Computed values

[WC] cubic Ca1 F6 Pd1 in Fm-3m, No. 225: calculated minimum direct band gap = 2.032 eV
[r2SCAN] cubic CeO₂, [001] axis strained uniaxially by +1.5%: lowest ω_opt(Γ) (< 0 if imaginary) = 263.2 cm^-1, κ_l,avg (300 K) = 12.90 W/(m·K), κ_ph(300 K) perpendicular to the c axis = 12.92 W/(m·K), c-axis phonon thermal conductivity κ_ph at T = 300 K = 12.85 W/(m·K), lattice thermal conductivity (κ_xx + κ_yy + κ_zz)/3 at 300 K with one isotope per element = 12.92 W/(m·K) [measured: unstrained CeO2 (Fm-3m): thermal conductivity 11.5 W/(m K) (ceramic, 311 K, bulk density 6.20 g/cm3, not fully dense), thermal conductivity 11.7 W/(m K) (320 K, sample density 6.20 g/cm3); unstrained CeO2 (fluorite, Fm-3m): thermal conductivity 12 W/(m K)]
[PBEsol] NbAg2 in P6/mmm, at 12 GPa: V/N = 15.6 Å³ per atom
[LDA] 2H-WSe₂ in P6₃/mmc, No. 194, [0001] axis strained uniaxially by -3%: V/N = 19.0 Å³ per atom [measured: unstrained WSe2 (P63/mmc): volume 20.26 Å³/atom (diffraction)]